DFT results

Task: estimate the r2SCAN+D4 result for CaCdSi2N4 (I-4) (using the CaZnSi2N4 cell parameters).
Answer: lowest zone-center optical phonon frequency (negative if imaginary) 158.0 cm-1, direction-averaged optical dielectric constant 4.946 and long-wavelength index of refraction (isotropic average) 2.224

Task: estimate the MACE-MPA-0 (machine-learned potential) result for SnPb4SeTe4 (C2/m) (under uniaxial strain of +1% in the [001] direction).
Answer: energy difference ΔE with respect to the unstrained lattice 0.365 meV/atom and uniaxial stress σ (positive in tension) 0.352 GPa

Task: estimate the BEEF-vdW result for Y2PtP (Amm2).
Answer: E_f -1.3 eV atom⁻¹

Task: estimate the LDA result for In3Al2As5 (R3m) (at 4 GPa).
Answer: average volume per atom 24 A^3/atom

Task: estimate the r2SCAN result for MoPt2 (Immm) (under uniaxial strain of -0.5% in the [100] direction).
Answer: near-Fermi-level density of states (DOS, window half-width ≈ 0.2 eV) 0.599 states/eV per atom, average band velocity magnitude at EF 5.417 10⁵ m/s, energy difference ΔE with respect to the unstrained lattice 0.421 meV/atom and uniaxial stress σ (positive in tension) -1.904 GPa

Task: estimate the PBEsol result for Zr2TiAuN (P4/mmm).
Answer: theoretical density 9.159 g/cm³, average nearest-neighbor distance ⟨dNN⟩ 2.303 Å, a-axis lattice constant 4.432 Å, unit-cell parameter c 4.074 Å and average Ti-site bond length (2 nearest neighbors) 2.037 Å

Task: estimate the optPBE-vdW result for LaPdGeC (P4/nmm).
Answer: average volume per atom 19 A^3/atom

Task: estimate the r2SCAN result for Sc5AuS8 (F-43m).
Answer: E_f -1.9 eV atom⁻¹

Q: What does r2SCAN give for Ba4Pd4Te3Se (Imm2)?
A: The theoretical density is 6.978 g/cm³, the average nearest-neighbor distance ⟨dNN⟩ is 2.932 Å, the a-axis lattice constant is 4.680 Å, the b lattice parameter is 18.02 Å, the unit-cell parameter c is 8.108 Å and the average distance d_avg from Te to the 3 nearest atoms is 2.715 Å.

Q: What does r2SCAN+D3(BJ)+SOC give for HfSnS2Te2 (P3m1)?
A: The near-Fermi-level density of states (DOS, window half-width ≈ 0.2 eV) is 0.172 states/eV per atom.

Q: What does PBEsol give for Cu2CdSnSeTe3 (Cm) (under uniaxial strain of -3% in the [010] direction)?
A: The lowest zone-center optical phonon frequency (negative if imaginary) is 41.44 cm-1.

Q: What does r2SCAN+D3(BJ) give for Zr3S2Se4 (P-3m1) ((0001) plane strained biaxially by -2%) (remark: without LO-TO splitting)?
A: The highest phonon wavenumber at q = 0 (without LO–TO splitting) is 345 cm-1.

Q: What does HSE06 give for RbYIn2F6 (R3) (at a pressure of 6 GPa)?
A: The theoretical electronic band gap is 4.0 eV.

Task: estimate the r2SCAN+D3(BJ)-ATM result for Zn2SnSe4 (I-4) (at a pressure of 6 GPa).
Answer: theoretical electronic band gap 1.4 eV

Task: estimate the r2SCAN result for SnSi7 (R3) ((0001) plane strained biaxially by +1.5%).
Answer: energy difference ΔE with respect to the unstrained lattice 4.471 meV/atom and average in-plane stress (σxx + σyy)/2 (tensile > 0) 2.281 GPa

Task: estimate the LDA result for BaHBrCl (Pm) (at a pressure of 2 GPa).
Answer: average volume per atom 23 A^3/atom

Q: What does evGW0@PBEsol give for Hg2Zn4S3Se3 (P3m1)?
A: The theoretical Eg (direct) is 1.289 eV.

Task: estimate the rMGGAC result for Ba2Sb (I4/mmm) (-1% uniaxial strain along [110]).
Answer: theoretical electronic band gap 0.0 eV

Task: estimate the PBEsol result for In4AlP5 (I-4m2) (remark: doubtful).
Answer: direction-averaged optical dielectric constant 10.55, average κL at 300 K 28.67 W/m-K, lattice contribution to the thermal conductivity normal to the c axis at 300 K 32.57 W/m-K, average lattice thermal conductivity of the isotopically pure crystal at 300 K 28.77 W/m-K and long-wavelength index of refraction (isotropic average) 3.248

Task: estimate the PET-OMAD-S (machine-learned potential) result for NbPdSi (Pnma).
Answer: bulk modulus K 192 GPa

Q: What does PBEsol give for Mg2LuAg (F-43m)?
A: The Debye characteristic temperature from elastic data is 239.1 K.

Q: What does SevenNet-0 (machine-learned potential) give for Pt5Au (P4/mmm) (+2.4% biaxial strain parallel to (001), zero out-of-plane strain) (remark: without LO-TO splitting)?
A: The highest phonon wavenumber at q = 0 (without LO–TO splitting) is 106 cm-1.

Task: estimate the M06-SX result for In2AlP2As (I-4m2).
Answer: theoretical Eg (direct) 1.825 eV

Task: estimate the HSE06 result for LiYPtSi (F-43m).
Answer: theoretical electronic band gap 1.3 eV

Task: estimate the optB88-vdW result for PbAl2S4 (I422) (remark: without LO-TO splitting).
Answer: highest phonon wavenumber at q = 0 (without LO–TO splitting) 495 cm-1

Task: estimate the PBEsol+D3(BJ) result for BaSrTe2 (R-3m) (remark: doubtful: it includes the strain energy of another functional's geometry).
Answer: relative total energy (P4/mmm phase taken as zero) -19.07 meV/atom

Task: estimate the rVV10 result for Sn2TiSe4Te2 (C2/m) (remark: doubtful: it relaxed to a cell whose proportions differ from the given one's by over 8%).
Answer: lowest zone-center optical phonon frequency (negative if imaginary) -94.99 cm-1

Task: estimate the PBEsol+D3 result for cadmoselite (CdSe) (at a pressure of 2 GPa).
Answer: average volume per atom 27 A^3/atom
Measurements on CdSe (P63mc) at ambient pressure find a volume of 28.05 Å³/atom (diffraction).

Task: estimate the DD-PBE0 result for Ca2MgPAs (Cmc21) (+2.4% biaxial strain in the (010) plane).
Answer: theoretical Eg (direct) 2.223 eV

Q: What does r2SCAN give for Cu2PS4 (I-42m) ((001) plane strained biaxially by -1.2%)?
A: The average volume per atom is 19 A^3/atom.

Q: What does r2SCAN give for BaMgHg2Al2 (P-3m1)?
A: The E_f is -0.3 eV atom⁻¹.

Task: estimate the r2SCAN result for Hf3SnS8 (P2).
Answer: mh* (harmonic average over directions) 0.406 m₀, Γ-point frequency of the computational cell's topmost phonon branch 393.1 cm-1 and E_mix (ref. SnS2 and HfS2, both Pbcn) 5.248 meV/atom